Relaxed structures from a DFT study of Ir on Si's site in Si2CN4 (Aea2)

They can include metastable forms and reference structures, such as a clean host or a free molecule. Learned potentials proposed many of the starting structures, and made any amorphous part.

A periodic cell (C12IrN48Si23, charge +1), relaxed in DD-RSH-CAM with forces of up to 0.17 eV/Å left:
84
Lattice="10.9346 0 0 5.4673 -6.963 -7.2743 5.4673 6.963 -7.2743" pbc="T T T"
C 16.408 0.009 -14.343
N 13.408 1.178 -11.971
N 13.875 -1.158 -11.868
N 19.328 -1.175 -11.934
C 13.65 0.01 -11.934
C 19.148 0.005 -11.929
N 18.973 1.184 -11.893
Si 13.163 -4.16 -9.687
Si 7.734 -4.132 -9.699
Si 10.457 -2.797 -9.704
Si 15.858 -2.76 -9.715
Si 11.464 2.83 -9.68
Si 16.96 2.822 -9.699
Si 14.214 4.144 -9.677
Si 8.73 4.166 -9.671
N 10.787 -1.162 -9.48
N 16.128 -1.134 -9.452
C 10.957 0.017 -9.495
C 16.396 0.026 -9.489
N 11.127 1.195 -9.47
N 16.657 1.183 -9.478
N 17.174 -3.627 -8.987
N 8.962 -3.207 -8.951
N 11.671 -3.748 -8.93
N 14.404 -3.228 -8.914
N 7.506 3.228 -8.918
N 12.965 3.223 -8.929
N 15.706 3.71 -8.923
N 10.24 3.786 -8.93
Ir 5.861 -4.321 -7.263
Si 11.472 -4.145 -7.266
Si 8.771 -2.802 -7.298
Si 14.138 -2.779 -7.28
Si 7.706 2.801 -7.265
Si 13.11 2.826 -7.266
Si 15.874 3.966 -7.253
Si 10.407 4.163 -7.259
N 16.02 -5.963 -7.235
N 11.123 -5.777 -7.054
N 8.423 -1.177 -7.084
N 13.794 -1.165 -7.066
C 8.258 0.002 -7.099
C 13.612 0.013 -7.088
N 8.098 1.18 -7.073
N 13.428 1.184 -7.071
C 16.192 6.766 -7.101
N 10.755 5.796 -7.041
N 5.325 5.609 -6.943
N 12.975 -3.764 -6.5
N 7.538 -3.735 -6.512
N 10.247 -3.198 -6.504
N 15.661 -3.087 -6.455
N 6.189 3.092 -6.497
N 11.628 3.215 -6.495
N 14.371 3.71 -6.497
N 8.898 3.789 -6.506
Si 7.679 -4.126 -4.828
Si 13.149 -4.141 -4.832
Si 4.942 -2.767 -4.761
Si 10.413 -2.807 -4.838
Si 6.03 2.81 -4.812
Si 11.474 2.821 -4.829
Si 14.218 4.148 -4.841
Si 8.741 4.166 -4.841
N 10.744 -1.165 -4.626
C 10.935 0.011 -4.634
N 11.126 1.188 -4.596
N 5.29 -1.153 -4.531
C 5.482 0.023 -4.547
N 5.67 1.193 -4.515
N 6.168 -3.749 -4.08
N 11.648 -3.747 -4.083
N 3.432 -3.184 -4.062
N 8.915 -3.208 -4.069
N 7.529 3.215 -4.072
N 13 3.186 -4.086
N 4.799 3.783 -4.097
N 10.25 3.789 -4.091
N 8.472 -1.175 -2.151
N 2.929 -1.143 -2.204
C 2.699 0.021 -2.161
C 8.238 -0.006 -2.21
N 8.013 1.162 -2.222
N 2.442 1.19 -2.06

A periodic cell (C12IrN48Si23, charge -3, net moment 2 μB), relaxed in DD-RSH-CAM with forces of up to 0.36 eV/Å left:
84
Lattice="10.9346 0 0 5.4673 -6.963 -7.2743 5.4673 6.963 -7.2743" pbc="T T T"
C 16.405 0.044 -14.347
C 21.446 -0.011 -14.342
N 13.907 -1.133 -11.887
N 19.386 -1.139 -11.907
C 19.138 0.028 -11.904
C 13.673 0.039 -11.84
N 18.853 1.181 -11.813
N 13.458 1.203 -11.73
Si 7.688 -4.14 -9.711
Si 13.168 -4.119 -9.694
Si 10.426 -2.795 -9.697
Si 16.937 2.804 -9.68
Si 11.486 2.872 -9.681
Si 8.73 4.146 -9.661
Si 14.233 4.162 -9.682
Si 15.945 -2.903 -9.646
N 16.237 -1.2 -9.464
N 10.774 -1.14 -9.5
C 10.956 0.038 -9.504
C 16.419 -0.028 -9.483
N 11.135 1.217 -9.464
N 16.596 1.161 -9.467
N 17.134 -3.883 -9.088
N 8.939 -3.184 -8.951
N 11.662 -3.726 -8.932
N 14.386 -3.203 -8.938
N 7.513 3.183 -8.912
N 12.986 3.24 -8.913
N 10.24 3.774 -8.899
N 15.724 3.754 -8.926
Si 11.491 -4.09 -7.257
Si 8.733 -2.852 -7.268
Si 14.245 -2.809 -7.252
Si 15.94 4.233 -7.264
N 13.699 -1.156 -7.191
Si 7.686 2.821 -7.244
Si 13.169 2.856 -7.249
Si 10.42 4.177 -7.246
N 15.128 -6.112 -7.069
N 11.108 -5.741 -7.065
N 8.431 -1.164 -7.097
C 8.249 0.008 -7.076
C 13.607 0.024 -7.129
Ir 5.933 -4.96 -7.018
N 8.082 1.193 -7.015
N 13.497 1.217 -7.037
N 5.523 5.769 -7.038
N 10.763 5.826 -7.044
N 7.644 -3.805 -6.487
N 12.976 -3.737 -6.49
N 10.29 -3.124 -6.516
N 6.183 3.175 -6.512
N 11.657 3.246 -6.495
N 8.914 3.794 -6.505
N 14.404 3.808 -6.528
N 15.654 -3.03 -6.447
Si 7.645 -4.119 -4.874
Si 14.252 4.179 -4.869
Si 13.149 -4.126 -4.83
Si 4.919 -2.78 -4.845
Si 10.404 -2.8 -4.832
Si 6.03 2.843 -4.847
Si 11.507 2.861 -4.816
Si 8.762 4.19 -4.833
N 11.171 1.199 -4.655
N 10.739 -1.145 -4.596
C 10.957 0.028 -4.64
N 5.696 1.212 -4.589
N 5.194 -1.115 -4.455
C 5.445 0.042 -4.548
N 11.64 -3.738 -4.069
N 8.918 -3.189 -4.061
N 13.047 3.214 -4.138
N 7.524 3.251 -4.084
N 4.812 3.797 -4.092
N 10.257 3.797 -4.094
N 6.183 -3.665 -4.038
N 3.433 -3.214 -4.03
C 2.807 0 -2.251
N 2.728 1.181 -2.332
N 7.95 1.175 -2.318
N 8.431 -1.155 -2.169
C 8.208 0.016 -2.24
N 2.909 -1.19 -2.147

A periodic cell (C12IrN48Si23, charge -2, net moment 3 μB), relaxed in DD-RSH-CAM with forces of up to 0.11 eV/Å left:
84
Lattice="10.9346 0 0 5.4673 -6.963 -7.2743 5.4673 6.963 -7.2743" pbc="T T T"
C 16.412 0.033 -14.363
N 19.39 -1.173 -11.964
N 13.898 -1.116 -11.894
C 19.165 -0.002 -11.947
C 13.666 0.058 -11.876
N 18.921 1.162 -11.873
N 13.439 1.224 -11.805
Si 7.714 -4.149 -9.737
Si 13.191 -4.125 -9.697
Si 15.929 -2.87 -9.695
Si 10.447 -2.808 -9.714
Si 16.958 2.781 -9.699
Si 11.48 2.864 -9.705
Si 8.723 4.136 -9.657
Si 14.242 4.153 -9.672
N 16.223 -1.2 -9.468
N 10.777 -1.149 -9.545
C 10.96 0.029 -9.541
C 16.426 -0.033 -9.501
N 16.627 1.147 -9.494
N 11.139 1.209 -9.5
N 17.145 -3.839 -9.14
N 8.962 -3.214 -8.959
N 11.687 -3.731 -8.941
N 14.409 -3.205 -8.935
N 7.516 3.159 -8.916
N 12.976 3.238 -8.931
N 15.728 3.699 -8.93
N 10.242 3.772 -8.914
Si 11.516 -4.111 -7.269
Si 8.794 -2.841 -7.282
Si 14.208 -2.761 -7.268
N 13.564 -1.173 -7.253
Si 7.715 2.785 -7.253
Si 13.132 2.832 -7.271
Si 15.932 4.031 -7.256
Si 10.408 4.174 -7.259
N 15.569 -6.13 -7.205
C 13.513 0.009 -7.171
N 11.128 -5.754 -7.078
Ir 5.895 -4.553 -7.136
N 8.514 -1.163 -7.142
C 8.336 0.006 -7.1
N 13.438 1.197 -7.058
N 10.761 5.818 -7.06
C 15.975 6.697 -7.077
N 8.182 1.19 -7.018
N 5.479 5.57 -6.892
N 13.011 -3.772 -6.507
N 7.665 -3.729 -6.468
N 10.327 -3.139 -6.516
N 6.191 3.034 -6.51
N 11.64 3.239 -6.509
N 14.4 3.718 -6.533
N 8.895 3.812 -6.516
N 15.634 -2.875 -6.435
Si 7.681 -4.076 -4.852
Si 14.261 4.141 -4.884
Si 13.171 -4.147 -4.843
Si 10.439 -2.798 -4.836
Si 4.906 -2.734 -4.805
Si 6.056 2.802 -4.823
Si 11.502 2.857 -4.832
Si 8.758 4.21 -4.847
N 11.148 1.204 -4.65
N 10.785 -1.152 -4.596
C 10.968 0.027 -4.641
N 5.759 1.184 -4.496
C 5.464 0.03 -4.442
N 5.172 -1.116 -4.321
N 13.05 3.192 -4.152
N 11.661 -3.762 -4.084
N 6.185 -3.661 -4.069
N 8.945 -3.172 -4.057
N 7.547 3.246 -4.086
N 4.821 3.765 -4.106
N 10.26 3.814 -4.124
N 3.433 -3.229 -4.027
N 2.695 1.167 -2.31
N 8.001 1.17 -2.283
C 2.777 -0.016 -2.24
C 8.253 0.01 -2.218
N 2.864 -1.207 -2.133
N 8.487 -1.16 -2.133

A periodic cell (C12IrN48Si23, charge +1), relaxed in HSE06 with forces of up to 0.13 eV/Å left:
84
Lattice="10.9346 0 0 5.4673 -6.963 -7.2743 5.4673 6.963 -7.2743" pbc="T T T"
C 21.669 -0.192 -14.287
C 16.403 0.012 -14.321
N 13.822 -1.181 -11.871
N 19.31 -1.176 -11.916
C 13.654 0.004 -11.898
C 19.145 0.013 -11.91
N 13.471 1.19 -11.882
N 18.987 1.2 -11.863
Si 13.159 -4.163 -9.71
Si 7.728 -4.128 -9.716
Si 10.457 -2.795 -9.723
Si 15.853 -2.765 -9.729
Si 11.462 2.832 -9.702
Si 16.968 2.813 -9.725
Si 14.213 4.141 -9.697
Si 8.735 4.172 -9.69
N 10.8 -1.169 -9.451
C 10.95 0.02 -9.473
C 16.406 0.019 -9.471
N 16.676 1.181 -9.453
N 16.13 -1.145 -9.432
N 11.101 1.208 -9.443
N 11.658 -3.771 -8.958
N 17.163 -3.641 -9.002
N 8.953 -3.187 -8.979
N 12.971 3.205 -8.954
N 15.716 3.713 -8.954
N 10.25 3.807 -8.955
N 14.389 -3.218 -8.942
N 7.52 3.21 -8.947
Ir 5.854 -4.341 -7.265
Si 11.476 -4.145 -7.286
Si 8.766 -2.816 -7.316
Si 14.144 -2.772 -7.301
Si 7.709 2.788 -7.288
Si 13.112 2.832 -7.283
Si 15.879 3.956 -7.281
Si 10.4 4.166 -7.276
N 8.359 -1.208 -7.052
N 13.741 -1.172 -7.057
C 8.246 -0.015 -7.083
C 13.609 0.02 -7.075
N 8.136 1.176 -7.064
N 11.105 -5.765 -7.027
N 13.472 1.204 -7.042
N 5.372 5.603 -6.997
N 10.763 5.79 -7.014
N 15.98 -5.945 -6.949
N 7.569 -3.8 -6.536
N 12.993 -3.784 -6.532
N 10.259 -3.175 -6.532
N 15.684 -3.038 -6.493
N 6.179 3.057 -6.526
N 11.619 3.204 -6.524
N 14.367 3.747 -6.527
N 8.883 3.799 -6.534
Si 13.153 -4.134 -4.854
Si 10.415 -2.8 -4.859
Si 8.74 4.158 -4.862
Si 14.222 4.156 -4.859
Si 7.686 -4.132 -4.838
Si 4.949 -2.761 -4.784
Si 6.024 2.809 -4.832
Si 11.478 2.828 -4.85
N 10.773 -1.169 -4.604
C 10.94 0.018 -4.616
N 11.107 1.205 -4.572
N 5.326 -1.16 -4.493
C 5.477 0.028 -4.517
N 5.623 1.213 -4.478
N 6.162 -3.771 -4.11
N 11.639 -3.763 -4.114
N 3.424 -3.155 -4.091
N 8.906 -3.172 -4.097
N 7.536 3.184 -4.104
N 13.014 3.17 -4.114
N 4.816 3.819 -4.128
N 10.259 3.81 -4.117
N 2.895 -1.153 -2.174
C 8.244 -0.008 -2.188
N 8.042 1.172 -2.191
N 8.459 -1.186 -2.126
C 2.679 0.021 -2.142
N 2.436 1.199 -2.042

A periodic cell (C12IrN48Si23, net moment 1 μB), relaxed in HSE06 with forces of up to 0.23 eV/Å left:
84
Lattice="10.9346 0 0 5.4673 -6.963 -7.2743 5.4673 6.963 -7.2743" pbc="T T T"
C 16.404 0.016 -14.33
C 21.501 -0.18 -14.207
N 13.82 -1.168 -11.863
N 19.303 -1.199 -11.921
C 13.652 0.02 -11.906
C 19.124 -0.011 -11.892
N 13.471 1.204 -11.903
N 18.939 1.171 -11.816
Si 13.169 -4.157 -9.711
Si 7.709 -4.112 -9.701
Si 10.46 -2.801 -9.727
Si 15.869 -2.76 -9.713
Si 11.474 2.838 -9.707
Si 16.972 2.832 -9.711
Si 14.219 4.136 -9.699
Si 8.744 4.181 -9.699
N 10.823 -1.17 -9.488
N 16.083 -1.113 -9.459
C 10.956 0.022 -9.498
C 16.387 0.042 -9.468
N 11.085 1.213 -9.457
N 16.683 1.201 -9.425
N 11.667 -3.764 -8.959
N 17.171 -3.615 -9.008
N 8.961 -3.188 -8.976
N 12.987 3.185 -8.953
N 15.721 3.734 -8.953
N 10.262 3.821 -8.954
N 14.391 -3.214 -8.945
N 7.526 3.235 -8.943
Ir 5.905 -4.467 -7.292
Si 11.488 -4.138 -7.284
Si 8.784 -2.801 -7.308
Si 14.189 -2.825 -7.28
Si 7.713 2.818 -7.287
Si 13.122 2.797 -7.284
Si 15.88 4.01 -7.275
Si 10.421 4.165 -7.273
N 8.433 -1.165 -7.099
C 8.292 0.022 -7.109
C 13.614 -0.024 -7.068
N 8.165 1.213 -7.071
N 13.449 1.162 -7.05
N 11.075 -5.758 -7.047
N 13.767 -1.211 -7.037
N 5.377 5.626 -6.973
N 10.794 5.789 -7.014
N 15.743 -5.961 -6.835
N 12.999 -3.813 -6.524
N 7.587 -3.743 -6.543
N 10.294 -3.148 -6.535
N 15.689 -3.112 -6.494
N 6.182 3.081 -6.534
N 11.627 3.186 -6.52
N 14.367 3.716 -6.528
N 8.903 3.812 -6.533
Si 7.689 -4.109 -4.873
Si 10.428 -2.801 -4.856
Si 14.229 4.132 -4.866
Si 8.748 4.176 -4.861
Si 13.158 -4.154 -4.846
Si 4.95 -2.796 -4.829
Si 6.035 2.805 -4.844
Si 11.478 2.832 -4.841
N 10.779 -1.167 -4.589
C 5.474 0.014 -4.556
C 10.932 0.022 -4.606
N 11.084 1.211 -4.566
N 5.293 -1.169 -4.54
N 5.647 1.199 -4.507
N 6.18 -3.752 -4.103
N 11.645 -3.767 -4.105
N 3.433 -3.172 -4.089
N 8.918 -3.173 -4.1
N 13.024 3.147 -4.115
N 7.55 3.182 -4.109
N 4.82 3.801 -4.127
N 10.271 3.834 -4.116
N 2.92 -1.128 -2.197
C 8.224 -0.014 -2.2
N 8.029 1.166 -2.217
N 8.424 -1.195 -2.131
C 2.67 0.038 -2.118
N 2.391 1.207 -1.975

A periodic cell (C12IrN48Si23, charge -1), relaxed in HSE06 with forces of up to 0.17 eV/Å left:
84
Lattice="10.9346 0 0 5.4673 -6.963 -7.2743 5.4673 6.963 -7.2743" pbc="T T T"
C 16.383 0.03 -14.326
C 10.955 -0.199 -13.762
N 11.113 0.904 -13.322
N 13.703 -1.195 -11.933
N 19.296 -1.21 -11.927
C 19.128 -0.017 -11.919
N 18.938 1.167 -11.862
C 13.665 0.002 -11.843
N 13.634 1.192 -11.698
Si 15.842 -2.679 -9.753
Si 13.167 -4.153 -9.722
Si 7.624 -4.05 -9.704
Si 10.441 -2.817 -9.739
Si 11.465 2.836 -9.705
Si 16.969 2.884 -9.722
Si 14.206 4.135 -9.704
Si 8.752 4.24 -9.726
N 15.884 -0.992 -9.594
N 10.78 -1.169 -9.511
C 10.911 0.025 -9.495
C 16.299 0.126 -9.531
N 11.031 1.218 -9.42
N 16.698 1.253 -9.422
N 17.156 -3.427 -9.064
N 11.661 -3.764 -8.972
N 8.959 -3.234 -8.977
N 14.381 -3.2 -8.977
N 12.99 3.157 -8.953
N 7.531 3.291 -8.964
N 15.722 3.791 -8.96
N 10.265 3.863 -8.969
Ir 6.032 -4.585 -7.414
Si 11.488 -4.117 -7.293
Si 14.265 -2.872 -7.288
Si 8.751 -2.85 -7.302
Si 7.697 2.807 -7.318
Si 13.129 2.768 -7.284
Si 15.89 4.081 -7.27
Si 10.413 4.172 -7.279
C 8.245 -0.013 -7.153
N 8.138 1.184 -7.151
N 11.07 -5.745 -7.059
N 8.364 -1.204 -7.114
C 13.657 -0.058 -7.057
N 13.88 -1.233 -7.017
N 13.419 1.121 -7.049
N 5.329 5.656 -6.962
N 10.754 5.805 -6.996
N 6.172 3.067 -6.555
N 8.891 3.79 -6.557
N 7.647 -3.873 -6.513
N 13.006 -3.808 -6.544
N 15.729 -3.281 -6.531
N 10.296 -3.121 -6.548
N 11.626 3.192 -6.538
N 14.374 3.689 -6.54
Si 13.171 -4.143 -4.862
Si 4.985 -2.883 -4.9
Si 10.419 -2.782 -4.867
Si 6.023 2.763 -4.869
Si 11.461 2.858 -4.851
Si 14.227 4.115 -4.885
Si 8.716 4.166 -4.89
Si 7.709 -4.18 -4.846
N 5.33 -1.226 -4.657
N 10.764 -1.141 -4.603
C 5.485 -0.042 -4.633
C 10.896 0.05 -4.617
N 11.021 1.243 -4.578
N 5.632 1.151 -4.548
N 10.251 3.882 -4.16
N 6.206 -3.776 -4.085
N 11.658 -3.73 -4.122
N 3.452 -3.162 -4.106
N 8.92 -3.165 -4.105
N 7.543 3.141 -4.13
N 13.026 3.12 -4.144
N 4.817 3.772 -4.14
N 8.338 -1.203 -2.162
N 2.89 -1.046 -2.227
C 8.195 -0.014 -2.189
N 8.05 1.176 -2.164
C 2.538 0.09 -2.071
N 2.154 1.237 -1.874

A periodic cell (C12IrN48Si23, charge +1), relaxed in DD-RSH-CAM with forces of up to 0.17 eV/Å left:
84
Lattice="10.9346 0 0 5.4673 -6.963 -7.2743 5.4673 6.963 -7.2743" pbc="T T T"
C 21.684 -0.189 -14.312
C 16.404 0.011 -14.34
N 13.848 -1.173 -11.898
N 19.341 -1.166 -11.942
C 13.654 0.002 -11.918
C 19.15 0.012 -11.933
N 13.445 1.177 -11.906
N 18.966 1.189 -11.893
Si 13.157 -4.162 -9.692
Si 7.726 -4.132 -9.706
Si 10.451 -2.797 -9.705
Si 15.852 -2.769 -9.719
Si 11.461 2.829 -9.687
Si 16.965 2.813 -9.71
Si 14.213 4.143 -9.685
Si 8.734 4.17 -9.677
N 10.772 -1.161 -9.475
N 16.11 -1.137 -9.46
C 10.951 0.017 -9.492
C 16.407 0.017 -9.492
N 11.131 1.194 -9.468
N 16.7 1.168 -9.478
N 17.166 -3.634 -8.983
N 8.955 -3.208 -8.955
N 11.664 -3.752 -8.934
N 14.4 -3.238 -8.919
N 7.509 3.228 -8.926
N 12.961 3.228 -8.934
N 15.701 3.688 -8.934
N 10.238 3.78 -8.933
Ir 5.863 -4.324 -7.252
Si 11.473 -4.145 -7.269
Si 8.766 -2.811 -7.3
Si 14.141 -2.769 -7.29
Si 7.707 2.794 -7.273
Si 13.111 2.832 -7.271
Si 15.88 3.958 -7.268
Si 10.4 4.166 -7.264
N 11.133 -5.777 -7.05
N 8.386 -1.193 -7.071
N 13.774 -1.158 -7.081
C 8.241 -0.01 -7.098
C 13.611 0.022 -7.094
N 8.099 1.17 -7.082
N 13.444 1.195 -7.067
N 16.029 -5.942 -6.977
N 5.346 5.613 -7.025
N 10.737 5.8 -7.039
N 7.552 -3.766 -6.512
N 12.98 -3.758 -6.509
N 10.245 -3.2 -6.509
N 15.673 -3.062 -6.473
N 6.189 3.089 -6.502
N 11.629 3.229 -6.502
N 14.376 3.722 -6.507
N 8.896 3.777 -6.514
Si 7.686 -4.136 -4.825
Si 13.15 -4.136 -4.841
Si 4.948 -2.762 -4.77
Si 10.416 -2.8 -4.845
Si 6.02 2.814 -4.817
Si 11.476 2.828 -4.837
Si 8.736 4.154 -4.85
Si 14.218 4.154 -4.847
N 10.749 -1.16 -4.63
C 10.941 0.017 -4.638
N 11.135 1.193 -4.601
N 5.299 -1.15 -4.525
C 5.478 0.028 -4.545
N 5.654 1.201 -4.512
N 6.172 -3.751 -4.087
N 11.649 -3.743 -4.091
N 3.436 -3.183 -4.069
N 8.914 -3.195 -4.079
N 7.52 3.208 -4.078
N 12.998 3.196 -4.091
N 4.798 3.792 -4.099
N 10.243 3.784 -4.096
N 8.483 -1.174 -2.151
N 2.927 -1.143 -2.193
C 2.69 0.021 -2.162
C 8.244 -0.007 -2.205
N 8.018 1.163 -2.211
N 2.425 1.189 -2.069

A periodic cell (C12IrN48Si23, net moment 1 μB), relaxed in DD-RSH-CAM with forces of up to 0.12 eV/Å left:
84
Lattice="10.9346 0 0 5.4673 -6.963 -7.2743 5.4673 6.963 -7.2743" pbc="T T T"
C 16.405 0.015 -14.348
C 21.504 -0.184 -14.222
N 19.336 -1.185 -11.951
N 13.847 -1.155 -11.897
C 13.654 0.022 -11.932
C 19.135 -0.007 -11.925
N 13.45 1.196 -11.932
N 18.928 1.164 -11.859
Si 13.169 -4.156 -9.697
Si 7.709 -4.11 -9.691
Si 10.459 -2.802 -9.715
Si 15.868 -2.762 -9.7
Si 11.468 2.838 -9.697
Si 16.969 2.829 -9.702
Si 14.215 4.136 -9.682
Si 8.741 4.184 -9.683
N 10.794 -1.16 -9.512
N 16.076 -1.105 -9.485
C 10.956 0.021 -9.518
C 16.398 0.039 -9.489
N 11.116 1.201 -9.483
N 16.713 1.187 -9.45
N 17.177 -3.605 -8.994
N 8.969 -3.203 -8.956
N 11.674 -3.75 -8.94
N 14.397 -3.227 -8.929
N 12.968 3.209 -8.933
N 7.511 3.258 -8.919
N 15.706 3.705 -8.931
N 10.245 3.79 -8.931
Ir 5.907 -4.445 -7.28
Si 11.483 -4.138 -7.272
Si 8.78 -2.799 -7.295
Si 14.188 -2.823 -7.27
Si 7.71 2.816 -7.27
Si 13.115 2.797 -7.271
Si 15.876 3.998 -7.259
Si 10.415 4.166 -7.261
N 11.109 -5.77 -7.068
N 8.465 -1.153 -7.11
N 13.793 -1.197 -7.063
C 8.292 0.022 -7.118
C 13.609 -0.022 -7.09
N 8.132 1.202 -7.087
N 13.415 1.152 -7.078
N 5.332 5.621 -6.988
N 10.762 5.8 -7.038
N 15.784 -5.967 -6.852
N 12.983 -3.786 -6.506
N 7.578 -3.714 -6.515
N 10.277 -3.172 -6.515
N 15.673 -3.132 -6.473
N 6.188 3.096 -6.51
N 11.633 3.214 -6.498
N 14.374 3.683 -6.504
N 8.905 3.797 -6.512
Si 7.69 -4.105 -4.856
Si 14.227 4.133 -4.853
Si 13.159 -4.151 -4.837
Si 4.947 -2.796 -4.817
Si 10.428 -2.8 -4.845
Si 6.035 2.8 -4.828
Si 11.477 2.833 -4.827
Si 8.747 4.176 -4.846
N 5.269 -1.161 -4.556
N 10.759 -1.158 -4.615
C 5.475 0.01 -4.568
C 10.938 0.02 -4.628
N 11.117 1.199 -4.595
N 5.675 1.184 -4.526
N 6.188 -3.732 -4.083
N 11.654 -3.747 -4.089
N 3.44 -3.192 -4.064
N 8.928 -3.19 -4.076
N 7.535 3.211 -4.086
N 13.012 3.175 -4.096
N 4.809 3.774 -4.106
N 10.254 3.804 -4.094
N 8.455 -1.182 -2.156
N 2.946 -1.118 -2.215
C 8.232 -0.011 -2.215
N 8.013 1.159 -2.232
C 2.682 0.038 -2.141
N 2.393 1.2 -2.013

A periodic cell (C12IrN48Si23, charge -1), relaxed in DD-RSH-CAM with forces of up to 0.12 eV/Å left:
84
Lattice="10.9346 0 0 5.4673 -6.963 -7.2743 5.4673 6.963 -7.2743" pbc="T T T"
C 16.39 0.026 -14.348
C 10.925 -0.216 -13.784
N 11.105 0.876 -13.357
N 13.745 -1.18 -11.954
N 19.325 -1.194 -11.956
C 13.668 0.009 -11.874
C 19.14 -0.012 -11.948
N 18.934 1.163 -11.898
N 13.603 1.192 -11.744
Si 7.633 -4.051 -9.696
Si 13.166 -4.149 -9.707
Si 10.438 -2.812 -9.726
Si 15.85 -2.698 -9.739
Si 11.461 2.838 -9.7
Si 16.964 2.87 -9.712
Si 14.206 4.136 -9.691
Si 8.742 4.231 -9.707
N 15.914 -1.006 -9.606
N 10.765 -1.159 -9.531
C 10.92 0.024 -9.516
C 16.322 0.107 -9.549
N 11.067 1.207 -9.451
N 16.72 1.229 -9.455
N 11.666 -3.747 -8.954
N 17.165 -3.438 -9.046
N 8.961 -3.231 -8.958
N 14.388 -3.211 -8.958
N 10.247 3.832 -8.95
N 12.97 3.19 -8.936
N 7.515 3.295 -8.943
N 15.706 3.749 -8.94
Ir 6.015 -4.566 -7.377
Si 11.487 -4.12 -7.282
Si 14.252 -2.859 -7.278
Si 8.752 -2.84 -7.288
Si 7.695 2.808 -7.302
Si 13.118 2.773 -7.277
Si 15.879 4.061 -7.257
Si 10.406 4.171 -7.27
C 8.256 -0.005 -7.152
N 8.113 1.18 -7.152
N 11.109 -5.761 -7.081
N 8.412 -1.184 -7.116
N 13.881 -1.213 -7.053
C 13.638 -0.049 -7.089
N 13.383 1.117 -7.084
N 5.265 5.645 -6.966
N 10.733 5.812 -7.027
N 7.626 -3.828 -6.495
N 12.99 -3.779 -6.524
N 15.705 -3.269 -6.506
N 10.282 -3.153 -6.527
N 6.18 3.085 -6.532
N 11.627 3.212 -6.52
N 14.375 3.657 -6.515
N 8.895 3.776 -6.537
Si 13.169 -4.142 -4.852
Si 4.973 -2.868 -4.88
Si 10.419 -2.788 -4.855
Si 6.021 2.77 -4.852
Si 14.223 4.118 -4.873
Si 8.717 4.168 -4.876
Si 7.705 -4.164 -4.839
Si 11.46 2.855 -4.841
N 5.301 -1.207 -4.648
N 10.753 -1.14 -4.628
C 5.484 -0.034 -4.63
C 10.914 0.04 -4.64
N 5.661 1.148 -4.559
N 11.071 1.222 -4.606
N 6.207 -3.752 -4.073
N 11.663 -3.723 -4.104
N 3.45 -3.176 -4.081
N 8.926 -3.178 -4.084
N 7.527 3.175 -4.107
N 13.01 3.153 -4.125
N 4.802 3.755 -4.118
N 10.236 3.845 -4.137
N 8.384 -1.186 -2.187
N 2.908 -1.051 -2.237
C 8.208 -0.009 -2.21
N 8.031 1.171 -2.189
C 2.57 0.084 -2.102
N 2.201 1.229 -1.922

A periodic cell (C12IrN48Si23, charge -4, atomic moments summing to 0.9 μB), relaxed in r2SCAN with forces of up to 0.21 eV/Å left:
84
Lattice="10.9346 0 0 5.4673 -6.963 -7.2743 5.4673 6.963 -7.2743" pbc="T T T"
C 16.393 0.059 -14.331
C 10.681 0.022 -14.167
N 20.709 0.601 -13.34
C 19.71 0.224 -12.39
N 19.565 -1.041 -12.06
N 13.857 -1.154 -11.858
N 18.96 1.168 -11.853
C 13.641 0.036 -11.815
N 13.432 1.215 -11.689
Si 7.644 -4.142 -9.708
Si 13.147 -4.107 -9.7
Si 10.383 -2.801 -9.703
Si 16.959 2.766 -9.72
Si 11.466 2.873 -9.709
Si 14.242 4.136 -9.704
Si 8.718 4.162 -9.703
Si 15.946 -2.936 -9.647
N 10.753 -1.154 -9.459
C 16.48 -0.072 -9.473
C 10.91 0.041 -9.487
N 16.35 -1.268 -9.45
N 16.587 1.137 -9.423
N 11.08 1.237 -9.441
N 17.056 -4.016 -9.024
N 11.631 -3.741 -8.954
N 14.361 -3.15 -8.979
N 12.983 3.217 -8.955
N 15.736 3.724 -8.963
N 8.886 -3.178 -8.947
N 7.534 3.153 -8.943
N 10.238 3.812 -8.936
Si 11.493 -4.068 -7.267
Si 8.682 -2.893 -7.253
Si 14.226 -2.765 -7.285
Si 7.684 2.815 -7.263
Si 13.157 2.869 -7.276
Si 10.413 4.186 -7.272
Si 15.928 4.22 -7.297
N 13.569 -1.163 -7.243
N 5.531 5.775 -7.19
N 11.078 -5.71 -7.053
Ir 5.407 -5.006 -7.053
C 13.528 0.033 -7.145
N 8.357 -1.204 -7.04
C 8.224 -0.01 -7.044
N 8.113 1.199 -6.983
N 13.458 1.233 -7.004
N 10.761 5.825 -7.024
N 14.405 3.779 -6.564
N 7.586 -3.893 -6.527
N 12.995 -3.734 -6.532
N 10.279 -3.105 -6.53
N 15.699 -2.848 -6.525
N 6.17 3.164 -6.532
N 11.641 3.246 -6.518
N 8.901 3.813 -6.524
Si 13.197 -4.204 -4.863
Si 7.627 -4.124 -4.901
Si 4.92 -2.75 -4.877
Si 6.013 2.851 -4.853
Si 14.264 4.313 -4.906
Si 10.426 -2.81 -4.841
Si 11.528 2.893 -4.828
Si 8.753 4.181 -4.84
N 11.191 1.223 -4.651
N 10.788 -1.159 -4.564
C 10.991 0.033 -4.628
N 5.698 1.221 -4.577
C 5.467 0.039 -4.502
N 5.243 -1.134 -4.351
N 11.645 -3.79 -4.11
N 6.162 -3.682 -4.077
N 8.902 -3.173 -4.101
N 3.414 -3.14 -4.086
N 7.536 3.205 -4.106
N 13.036 3.303 -4.124
N 4.808 3.795 -4.093
N 10.252 3.797 -4.107
N 2.768 1.205 -2.386
N 8.431 -1.178 -2.155
C 2.794 0.01 -2.249
C 8.225 0.012 -2.205
N 7.995 1.196 -2.22
N 2.862 -1.19 -2.093
